{"compound": "ordered Hf0.5Ti0.5MoN2", "space_group": "P2/m", "method": "GGA-PBEsol", "incompressibility [GPa]": 323}
{"compound": "VClBr3", "space_group": "Pmn2_1", "method": "rVV10", "incompressibility [GPa]": 11}
{"compound": "La4PdAg3", "space_group": "P4/mmm", "method": "MACE-MPA-0 (machine-learned potential)", "incompressibility [GPa]": 50}
{"compound": "PdNiAgSn", "space_group": "I-4m2", "method": "GGA-PBEsol", "remark": "without LO-TO splitting", "maximum zone-center phonon frequency (no LO-TO splitting) [cm^-1]": 193}
{"compound": "RbAgBr2", "space_group": "R-3m", "system": "same cell size and shape as RbKBr2", "method": "r2SCAN meta-GGA", "remark": "doubtful: two programs disagree under PBEsol", "double refraction (n_e − n_o)": -0.088}
{"compound": "LiSc2TaO6", "space_group": "R3", "system": "under biaxial strain of +2.25% in the (0001) plane, other dimensions fixed", "method": "MACE-MPA-0 (machine-learned potential)", "frequency of the lowest Γ-point optical mode (negative values denote imaginary frequencies) [cm^-1]": 127.9}
{"compound": "Ti4In3", "space_group": "P6/mmm", "method": "HSE06 hybrid DFT", "calculated energy band gap [eV]": 0.00}
{"compound": "CdZn2Se2Te", "space_group": "P3m1", "method": "r2SCAN meta-GGA", "theoretical density [g/cm³]": 5.503, "mean nearest-neighbour (NN) spacing [Å]": 2.537, "lattice constant a [Å]": 4.194, "unit cell dimension c [Å]": 10.47, "avg. NN distance at the Cd site (4 neighbors) [Å]": 2.719}
{"compound": "ZrSnTaSe4Te2", "space_group": "Cm", "method": "PET-OMAD-S (machine-learned potential)", "Voigt–Reuss–Hill shear modulus [GPa]": 15.43, "aggregate Young's modulus Y (VRH) [GPa]": 37.79, "max. Γ phonon freq. (computed cell) [cm^-1]": 236.5, "VRH Poisson's ratio": 0.225, "isotropic aggregate V_P [km/s]": 2.549, "S-wave velocity of the polycrystalline material [km/s]": 1.518}
{"compound": "Mg2NiO3", "space_group": "Immm", "method": "PBEsol+U", "average volume per atom [Å3/atom]": 9.1}
{"compound": "ScPt3Al2", "space_group": "P4/mmm", "method": "PET-MAD-S 1.6 (machine-learned potential)", "frequency of the lowest Γ-point optical mode (negative values denote imaginary frequencies) [cm^-1]": 59.89}
{"compound": "TaAgGa", "space_group": "P4/nmm", "method": "HSE06 hybrid DFT", "DOS near E_F (about ±0.2 eV) [states/eV per atom]": 0.359}
{"compound": "LaLu2Ag", "space_group": "P4mm", "method": "r2SCAN+SOC", "average volume per atom [Å3/atom]": 28.2}
{"compound": "WRuCoIr", "space_group": "Pmmm", "method": "r2SCAN+rVV10", "remark": "doubtful: it includes the strain energy of another functional's geometry", "formation energy from the elements [eV per atom]": -0.09}
{"compound": "Y2NiP", "space_group": "Amm2", "method": "r2SCAN meta-GGA", "DOS near E_F (about ±0.2 eV) [states/eV per atom]": 0.689, "Fermi velocity averaged over the Fermi surface [10⁵ m/s]": 2.630, "intraband plasma frequency ω_p (isotropic average) [eV]": 2.855, "(ρλ)_avg over directions [10⁻¹⁶ Ω m²]": 21.31}
{"compound": "LaScPt2Zn", "space_group": "I-4m2", "method": "AM05", "frequency of the lowest Γ-point optical mode (negative values denote imaginary frequencies) [cm^-1]": 78.12}
{"compound": "rhombohedral BaBiO3", "method": "GGA-PBEsol", "average volume per atom [Å3/atom]": 16.4, "experiment": "volume 16.58 Å³/atom (diffraction)"}
{"compound": "K2Tl3InBr6", "space_group": "C2", "system": "+1% biaxial strain in the (001) plane", "method": "r2SCAN meta-GGA", "average volume per atom [Å3/atom]": 37.0}
{"compound": "CaZn2P2", "space_group": "P-3m1", "system": "biaxially strained by -3% in the (0001) plane", "method": "GGA-PBEsol", "average volume per atom [Å3/atom]": 17.7, "experiment": "unstrained CaZn2P2 (P-3m1): volume 19.31 Å³/atom (diffraction)"}
{"compound": "Ga2SiS", "space_group": "I-42d", "method": "GGA-PBEsol", "average high-frequency dielectric constant": 12.07, "n_avg (long-wavelength limit, mean over directions)": 3.474}
{"compound": "La2Zn3Al", "space_group": "Cm", "method": "r2SCAN meta-GGA", "formation energy from the elements [eV per atom]": -0.44}
{"compound": "NbVS3Te", "space_group": "P3m1", "method": "rVV10", "average volume per atom [Å3/atom]": 20.9}
{"compound": "MgZnO2", "space_group": "P4/mmm", "system": "+1.5% uniaxial strain along [110]", "method": "GGA-PBEsol", "E(ε) − E(0) [meV atom⁻¹]": 1.183, "applied uniaxial stress (σ > 0 for tension) [GPa]": 2.742}
{"compound": "Au3GaAlSb5", "space_group": "R3m", "method": "HSE06 hybrid DFT", "calculated energy band gap [eV]": 0.00}